crystal & symmetry & method & theoretical band-gap energy [eV] & measured \\
\hline
ZrBe2 & P6/mmm & r2SCAN & 0.00 & - \\
BaLa2O4 & Pnma & r2SCAN & 3.59 & - \\
Ta$_5$Se$_8$ & No. 12 & r2SCAN+rVV10 & 0.00 & - \\
Mn$_3$Al$_4$Ge$_2$ & No. 43 & r2SCAN & 0.00 & - \\
Mg$_2$ZnSb$_6$ & No. 98 & HSE06 & 0.10 & - \\
Cs$_4$B$_6$Sb$_{11}$ & No. 146 & HSE06 & 1.01 & - \\
In$_3$AsSe$_3$ & No. 8 & TASK & 1.15 & - \\
BiMgSbO$_6$ & No. 102 & HSE06 & 1.78 & - \\
Ba8SrO9 & I4/mmm & HSE06 & 3.36 & - \\
alpha-PbO & P4/nmm & HSE06 with spin-orbit coupling & 1.91 & band gap 1.94 eV (an indirect gap, at 300 K, by optical absorption, on a single crystal) \\
Li$_2$AgPS$_4$ & No. 31 & HSE06+D3 & 3.71 & - \\
FeRu$_3$Si$_4$ & No. 146 & r2SCAN & 0.00 & - \\
In$_3$AsSe$_6$ & No. 2 & HSE06 & 1.41 & - \\
Na$_2$BaMo$_2$O$_8$ & No. 15 & HSE06 & 5.67 & - \\
Ce$_2$O$_2$Se & No. 139 & r2SCAN & 0.19 & - \\
ReRuP & No. 62 & r2SCAN & 0.00 & - \\